Calculated properties

rev-vdW-DF2 run on MoW3S3Se5 in P3m1, No. 156 finished: V/N = 19.6 Å^3/atom
PET-OMAD-S (machine-learned potential) run on cadmium zirconate in Pnma, No. 62, at 20 GPa finished: V/N = 11.4 Å^3/atom
r2SCAN+rVV10 run on YLu5Ru4Ni2 in I4/mmm, No. 139 finished: V/N = 18.0 Å^3/atom
EAM (force field) run on Ni2Cu4Al in R3m, No. 160 finished: V/N = 12.1 Å^3/atom
DFT-r2SCAN run on Rb2Al2Se3S in P1, at 1 GPa finished: V/N = 29.5 Å^3/atom
SevenNet-0 (machine-learned potential) run on Y3Co7Ni2 in R-3m, No. 166 finished: V/N = 14.5 Å^3/atom
PET-MAD-S 1.6+D3(BJ) (machine-learned potential) run on C12H10Cl2ZnN2O4 in P-1, No. 2, -3% uniaxial strain along [100] finished: V/N = 10.1 Å^3/atom
MACE-MPA-0 (machine-learned potential) run on Heusler MnCo2Sn, +0.5% biaxial strain in the (111) plane finished: V/N = 13.5 Å^3/atom; vs experimental value: unstrained MnCo2Sn (Fm-3m): volume = 13.57 Å³/atom (diffraction)